DFT results

## Y3BiS6 [Pm]
r2SCAN+D4 results
cell volume per atom: 26.8 Å^3/atom

## HfZnF6 [#148]
r²SCAN results
cell volume per atom: 14.5 Å^3/atom

## Ti2RaAs2O [#123]
r²SCAN results
cell volume per atom: 20.8 Å^3/atom

## borane-ammonia complex (NH3BH3) [#31]
PBE results
cell volume per atom: 9.1 Å^3/atom
lab value: volume = 8.22 Å³/atom (200 K, diffraction)

## Co3Fe3Ta2 [#115]
r²SCAN results
cell volume per atom: 13.0 Å^3/atom

## FeLi2NaAs2 [#122]
r²SCAN results
cell volume per atom: 19.1 Å^3/atom

## BiSrO2Cl [#123]
r2SCAN+rVV10 results
cell volume per atom: 19.6 Å^3/atom

## B1 barium sulphide
r2SCAN+rVV10 results
cell volume per atom: 32.6 Å^3/atom
lab value: volume = 32.58 Å³/atom (diffraction)